PET-OMat-S (machine-learned potential) run on CaMnF6 (#12) finished: bulk elastic modulus = 21 GPa
DFT (PBEsol) run on RbAlF2Cl2 (#123) finished: bulk elastic modulus = 55 GPa
DFT (PBEsol) run on Ti5NbIr6 (#71) finished: bulk elastic modulus = 255 GPa
DFT-LDA run on GaF3 (R-3m) finished: bulk elastic modulus = 133 GPa [measured: GaF3 (R-3c): bulk modulus = 28 GPa (powder, angle-dispersive X-ray diffraction up to 10 GPa)]
PET-OMAD-S (machine-learned potential) run on V4Pt5Au (P4/mmm) finished: bulk elastic modulus = 240 GPa
SevenNet-l3i5 (machine-learned potential) run on Cd4FeOTeSe3 (#1) finished: bulk elastic modulus = 46 GPa
HSEsol run on ordered Cd0.625Hg0.375Te (#81) finished: bulk elastic modulus = 45 GPa
EAM (force field) run on CoPtCu4 (#164) finished: bulk elastic modulus = 137 GPa